Computed values

At the PET-OMat-S (machine-learned potential) level, hexagonal cobalt disilicide in P6/mmm shows an energy relative to the Cmce structure of 727.4 meV/atom. At the AM05 level, rock-salt indium nitride shows a formation energy of 0.1 eV per atom. Measurements on InN (P63mc) find a formation enthalpy of -4.2 kcal/mol (298 K). At the DFT-PBEsol level, monoclinic LuSbAs in C2 (-3% strain applied along the [010] axis) shows a lattice constant a of 5.792 Å, a lattice constant b of 5.467 Å, a lattice constant c of 17.18 Å, a density of 9.073 g/cm³, a mean distance to the nearest neighbour of 2.739 Å and a shortest distance from As to its first shell of neighbours of 2.636 Å. At the DFT-PBE level, rhombohedral Ga3TiO6 in R3 shows a density of 5.631 g/cm³, a mean distance to the nearest neighbour of 1.965 Å, a lattice constant a of 5.115 Å, a lattice constant c of 13.78 Å and a mean distance from the Ga site to its 6 nearest neighbours of 2.051 Å. According to DFT-r2SCAN, MnSe2O6 in P21/c has a magnetic moment of 0.3 μB per atom. At the DFT-PBEsol level, trigonal Zn3SSe2 in P3m1 (ε = +1% along [1-100], all other strain components zero) shows a hole mass (harmonic mean over directions) of 0.256 m_e, an energy relative to the unstrained cell of 0.627 meV/atom and a uniaxial stress, positive in tension of 1.155 GPa. At the DFT (LDA) level, tetragonal SnZn8SiGe2 in I4/mmm shows a lowest optical phonon at the zone centre (negative if imaginary) of -37.62 cm⁻¹. According to PET-MAD-S 1.6+D3(BJ) (machine-learned potential), WMo3S7Se in P3m1 (-4.5% uniaxial strain along [1-100], other dimensions held) has an energy relative to the unstrained cell of 27.00 meV/atom and a uniaxial stress, positive in tension of -11.12 GPa. At the PET-OMAD-S (machine-learned potential) level, Zn4S2SeTe in R3m shows a shear modulus (Hill average) of 28.77 GPa, a Young's modulus (Hill average) of 74.91 GPa, an elastic constant C11 of 107.4 GPa, an elastic constant C12 of 43.46 GPa, an elastic constant C13 of 36.38 GPa and an elastic constant C33 of 120.9 GPa. According to DFT-PBE, monoclinic Mg4As2BrCl in P2/m (remark: doubtful) has an electron effective mass of 0.29 electron masses. At the LDA (VWN) level, CdCl2-type cobalt chloride shows a largest spin moment on one atom of 2.483 μB. As measured, it has an ordered moment of 3.1 μB (rhombohedral, for Co, neutron diffraction). At the DFT-r2SCAN level, spinel mercury chromium sulfide shows a calculated band gap of 0.2 eV. Experiment gives HgCr2S4 (Fd-3m) an optical gap of 1.4 eV (spinel, 298 K). At the PET-OMat-S (machine-learned potential) level, hexagonal Zn5Ce in P6/mmm ((11-20) in-plane biaxial strain of +2.4%) shows an energy relative to the unstrained cell of 7.830 meV/atom and a mean in-plane stress, positive in tension of 2.811 GPa. According to PBE+D3(BJ), rhombohedral Sb2Se2Te in R3m ((0001) in-plane biaxial strain of -2%) (remark: without LO-TO splitting) has a highest zone-center phonon of 198 cm⁻¹. At the PET-OMat-S (machine-learned potential) level, MgS in F-43m (remark: without LO-TO splitting) shows a highest zone-center phonon of 322 cm⁻¹. Measurements on MgS (Fm-3m) find a highest zone-centre phonon of 240 cm⁻¹ (infrared spectroscopy). At the GFN1-xTB (tight binding) level, trigonal SnSi2Ge3 in P3m1 shows a shear modulus (Hill average) of 30.46 GPa, a Young's modulus (Hill average) of 79.70 GPa, an elastic constant C11 of 112.6 GPa, an elastic constant C12 of 48.23 GPa, an elastic constant C13 of 43.55 GPa and an elastic constant C33 of 127.9 GPa. At the PET-OMAD-S (machine-learned potential) level, trigonal Zn2SSe in P3m1 ((0001) in-plane biaxial strain of -0.5%) shows an energy relative to the unstrained cell of 0.468 meV/atom and a mean in-plane stress, positive in tension of -0.731 GPa. According to PET-OMat-S (machine-learned potential), Ru3Co in P-6m2 (+1% biaxial strain in the (0001) plane) has an energy relative to the unstrained cell of 4.019 meV/atom and a mean in-plane stress, positive in tension of 4.857 GPa. At the PET-OMAD-S (machine-learned potential) level, zinc-blende SiGe in F-43m shows a volume of 21 Å³ per atom. According to DFT-HSE06, Al3P2As in P3m1 has a calculated smallest direct gap of 3.222 eV. At the RPBE level, hexagonal AlBiO3 in P63/mmc shows a volume of 13 Å³ per atom. According to DFT-PBEsol, 4H-silicon carbide in P63mc has a hole mass (harmonic mean over directions) of 0.613 m_e. In experiments on it, the hole mass is 1 m_e (4H, density-of-states). At the DFT-PBEsol level, PbAl2Te4 in I422 shows a lowest optical phonon at the zone centre (negative if imaginary) of -27.55 cm⁻¹. According to DFT-r2SCAN, InGaAlP3 in Cm (at 4 GPa) (remark: doubtful) has an electron effective mass of 0.35 electron masses.